Simulation summary

Compound; Symmetry; Case; Method; Remark; Result; measured
Cu3GeS4; I-42m; (102) surface; the study of adsorption in HSE06 (starting from r2SCAN's structures); -; "hydrogen adsorption energy calculated with the HSE06 hybrid functional -1.06 eV; sulfur adsorption energy calculated with the HSE06 hybrid functional 0.27 eV; HSE06 adsorption energy of H relative to that of S -1.33 eV"; -
Cd3Sb16Sn8VZn4; No. 1; -; r2SCAN+rVV10; the magnetic order is undecided; magnetic moment per atom 0.09 μB per atom; -
Hg3TeSe2; Cc; -; r2SCAN+rVV10; -; "crystal density 7.97 g cm⁻³; energy relative to competing phases 21 meV/atom; cohesive energy per atom 1.89 eV atom⁻¹; DOS(EF) 0.01 per eV per atom"; -
Al3Fe2Si (111) surface; No. 99; -; r2SCAN; -; surface energy σ 1.85 J m⁻²; -
AlNi2Tb2; No. 65; -; r2SCAN; 4f moments left out; magnetic moment per atom 0.00 μB per atom; -
PtSeSn; No. 198; -; r2SCAN+rVV10; -; compression modulus 122 GPa; -
SnTi2; No. 140; -; PBEsol; -; magnetic moment per atom 0.00 μB per atom; -
IrSiZr; No. 62; -; r2SCAN; -; "current spin polarization P (majority minus minority) 0.00 %; lowest intraband plasma frequency over all polarization directions 2.38 eV; maximum plasma frequency over all directions 3.32 eV; ρλ 18.8 10⁻¹⁶ Ω m²; ρλ along the best axis 15.3 10⁻¹⁶ Ω m²; highest ρλ among the transport axes 26.6 10⁻¹⁶ Ω m²"; -
BaBi2Pb2; No. 166; -; r2SCAN+rVV10; -; "G-modulus 18 GPa; tensile modulus 44 GPa"; -
Li4Ni3O16Sn5; No. 1; -; HSE06; -; average volume per atom 10.8 A^3/atom; -
CSnZr3; No. 63; -; r2SCAN; -; compression modulus 133 GPa; -
Cu2HgGeSe2S2; C2; -; r2SCAN; -; compression modulus 69 GPa; -
As4Cd7P12PbSi8; No. 1; -; r2SCANh; -; "crystal density 4.43 g cm⁻³; energy relative to competing phases 47 meV/atom"; -
rock-salt BTi; No. 225; -; r2SCAN; -; magnetic moment per atom 0.00 μB per atom; -
CSiV3; No. 63; dilute solid solution of aluminum; r2SCAN; -; "solution enthalpy ΔH_sol of aluminum -0.21 eV; aluminum solution energy E_sol at saturation 0.53 eV; lattice volume change per dissolved aluminum atom 2.7 Å3"; -
AlGa3O6; No. 2; interstitial arsenic (As_i); r2SCAN, against HSE06's band edges; -; "donor ionization energy 1.28 eV; acceptor ionization energy ΔEA from the valence band edge 3.95 eV; energy separation between the deepest defect level and the nearest band edge 2.02 eV"; -
FeO6Sb3; No. 36; -; r2SCAN+U; -; "maximum local magnetic moment 3.73 Bohr magnetons; magnetic polarization J 0.00 T; ferromagnetic stabilization energy relative to the lowest competing magnetic order -6 meV per magnetic atom"; -
Cs3HSe2 (011) surface; No. 14; -; r2SCAN+rVV10; -; E_vac − E_VBM 2.81 eV; -
Al5Co6Fe; No. 123; -; r2SCAN; -; magnetic moment per atom 0.00 μB per atom; -
As2CaCd2; No. 164; -; HSE06; -; "calculated smallest direct gap 0.96 eV; calculated Eg^SOC 0.85 eV"; -
C2FNOS; No. 29; -; r2SCAN+rVV10; -; compression modulus 11 GPa; -
Hf3Mn8Nb; No. 156; -; r2SCAN; -; "maximum local magnetic moment 3.14 Bohr magnetons; magnetic polarization J 0.00 T; absolute spin polarisation at the Fermi level 0.00 %"; -
sulvanite-type Cu3S4Ta; -; -; HSE06; -; calculated VBM–CBM gap 2.98 eV; band gap 2.75 eV (powder, optical measurement)
CaMgPd; Pnma; (101) surface; r2SCAN+rVV10; -; surface energy σ 0.93 J m⁻²; -